## ordered HgS0.25Se0.25Te0.5 (space group Pmm2, No. 25)
DFT (PBE) results
calculated density: 9.324 g/cc
avg. NN distance r<sub>NN</sub>: 2.845 Å
lattice constant a: 4.099 Å
cell parameter along the b axis: 6.073 Å
lattice parameter c: 8.359 Å
⟨d<sub>NN</sub>⟩ (Hg site, 6-fold coordination): 2.966 Å

## CuAlTe<sub>2</sub> (space group Amm2, #38)
PBE+D3(BJ) results
calculated density: 5.980 g/cc
avg. NN distance r<sub>NN</sub>: 2.672 Å
lattice constant a: 3.751 Å
cell parameter along the b axis: 3.736 Å
lattice parameter c: 13.70 Å
⟨d<sub>NN</sub>⟩ (Cu site, 5-fold coordination): 2.755 Å
experiment: CuAlTe2 (chalcopyrite, I-42d): density 5.5 g/cm³

## RhIrAl<sub>2</sub> (space group P4/mmm, #123)
DFT (PBE) results
calculated density: 10.64 g/cc
avg. NN distance r<sub>NN</sub>: 2.606 Å
lattice constant a: 4.265 Å
lattice parameter c: 2.996 Å
⟨d<sub>NN</sub>⟩ (Ir site, 8-fold coordination): 2.606 Å

## Au<sub>3</sub>Cd (space group P6<sub>3</sub>/mmc, #194)
DFT (PBE) results
calculated density: 15.67 g/cc
lattice constant a: 5.915 Å
lattice parameter c: 4.920 Å
⟨d<sub>NN</sub>⟩ (Au site, 12-fold coordination): 2.976 Å

## B1 TlCl
DFT (PBEsol) results
calculated density: 6.325 g/cc
avg. NN distance r<sub>NN</sub>: 3.158 Å
lattice constant a: 6.315 Å
⟨d<sub>NN</sub>⟩ (Tl site, 6-fold coordination): 3.158 Å
experiment: density 6.37 g/cm³ (NaCl structure); TlCl (Fm-3m): a = 6.3 Å (film)

## In2NAs (space group R3m)
DFT (PBE) results
calculated density: 5.934 g/cc
avg. NN distance r<sub>NN</sub>: 2.322 Å
lattice constant a: 3.927 Å
lattice parameter c: 20.02 Å
⟨d<sub>NN</sub>⟩ (N site, 4-fold coordination): 2.300 Å

## Sr2TiHfO6 (space group P4/mmm)
r2SCAN meta-GGA results
calculated density: 6.399 g/cc
avg. NN distance r<sub>NN</sub>: 2.145 Å
lattice constant a: 5.660 Å
lattice parameter c: 4.031 Å
⟨d<sub>NN</sub>⟩ (Hf site, 6-fold coordination): 2.040 Å

## cubic Cs<sub>3</sub>Sb (space group Fm-3m, #225), +1.6% biaxial strain in the (110) plane
DFT (PBE) results
calculated density: 4.136 g/cc
avg. NN distance r<sub>NN</sub>: 4.041 Å
minimum distance from Sb to its nearest neighbors: 4.036 Å
maximum distance from Sb to its first-shell neighbors: 4.123 Å
ε<sub>zz</sub> (z normal to the (110) plane): -0.899 %
experiment: unstrained Cs3Sb (cubic, Fm-3m): density 4.4 g/cm³

## Mg<sub>2</sub>LuTaO<sub>6</sub> (space group P4/mmm, #123)
r2SCAN meta-GGA results
calculated density: 6.193 g/cc
avg. NN distance r<sub>NN</sub>: 2.108 Å
lattice constant a: 4.056 Å
lattice parameter c: 8.158 Å
⟨d<sub>NN</sub>⟩ (Lu site, 6-fold coordination): 2.065 Å

## BaInBi (space group I4<sub>1</sub>md, #109)
DFT (PBEsol) results
calculated density: 6.905 g/cc
avg. NN distance r<sub>NN</sub>: 3.222 Å
lattice constant a: 4.837 Å
lattice parameter c: 18.96 Å
⟨d<sub>NN</sub>⟩ (Bi site, 3-fold coordination): 2.985 Å

## CuTaRuCo<sub>5</sub> (space group Pmm2, #25)
DFT (PBEsol) results
calculated density: 11.37 g/cc
avg. NN distance r<sub>NN</sub>: 2.492 Å
lattice constant a: 3.604 Å
cell parameter along the b axis: 3.617 Å
lattice parameter c: 7.175 Å
⟨d<sub>NN</sub>⟩ (Cu site, 12-fold coordination): 2.512 Å

## L12 Pt<sub>3</sub>Sn
DFT (PBE) results
calculated density: 17.46 g/cc
avg. NN distance r<sub>NN</sub>: 2.871 Å
lattice constant a: 4.060 Å
⟨d<sub>NN</sub>⟩ (Pt site, 12-fold coordination): 2.871 Å
experiment: a = 4.01 Å (L1_2, 298 K)